First-principles data

PBEsol gives Mn4Co3Ni [I4/mmm] a V/N of 11.3 Å^3/atom.
r²SCAN predicts that Nb substituting for Hf (10-fold site) in Hf3In4 [P4/mbm] (1 in 12) has a DOS within ~0.4 eV of E_F of 0.670 states/eV per atom.
r²SCAN predicts that a Cr_Ga⁰ center in cubic NbCr4Ga [No. 216] (relative to the pure elements, supercell of 24 atoms) has a formation enthalpy of 0.95 eV.
HSE06 gives a (1 0 0)-oriented orthorhombic Mg2ZnSSe2 surface [No. 36] (18.5 Å slab) a calculated smallest direct gap of 3.580 eV.
optB88-vdW gives the (100) surface of BaZrIr [P4/nmm] (11.7 Å film) a DOS within ~0.2 eV of E_F of 1.196 states/eV per atom.
r2SCAN+D3(BJ)-ATM gives a (1 0 0)-oriented tetragonal TiVAl2 surface [No. 139] (9.6 Å slab) a specific surface energy of 2.16 J/m^2.
HSE06 gives a (1 1 0)-oriented cubic MgScRhPd surface [No. 216] (6.7 Å slab) a work function of 3.97 eV.
Experiment gives HfTiO4 (columbite-type (alpha-PbO2), disordered cations, Pbcn) a bulk modulus of 147 GPa (ceramic, 300 K, high-pressure x-ray diffraction). r²SCAN predicts that tetragonal hafnium titanate [No. 109] has a bulk elastic modulus of 226 GPa.
PBEsol gives rhombohedral CoPt2Pd [No. 166] a bulk elastic modulus of 248 GPa.
r²SCAN predicts that a Ni_Cu center (site 2 of 2) in 2H Cu3Al martensite (1 in every 24 substituted) has a DOS within ~0.4 eV of E_F of 0.302 states/eV per atom.
SevenNet-l3i5 (machine-learned potential) gives orthorhombic Hf3SiC [No. 63] a formation energy per atom of -0.87 eV per atom.
SCAN predicts that a 2D form of rhombohedral InGeTe3 [No. 148] (2-layer-thick film) has an E_vac − E_VBM of 5.45 eV.
r2SCAN+rVV10 predicts that a (11-20)-oriented hexagonal CrMo2CN2 surface [No. 187] (5.6 Å slab) has a work function of 4.62 eV.
PBEsol gives rhombohedral MgCu2Se2 [No. 166] a calculated E_gap of 0.18 eV.
In experiments on CaMn2Bi2 (P-3m1), the ordered moment is 3.85 μB (trigonal CaAl2Si2-type, for Mn, neutron diffraction). LC-ωPBE gives CaMn2Bi2 [P-3m1] a calculated largest gap near E_F of 4.769 eV, a calculated HOMO-LUMO gap of 4.769 eV and a largest local magnetic moment (spin contribution) of 4.638 Bohr magnetons.
PBEsol gives a Ba_K center in hexagonal Cs5KBi2 [No. 187] (1 in every 4 substituted) a DOS within ~0.4 eV of E_F of 0.233 states/eV per atom.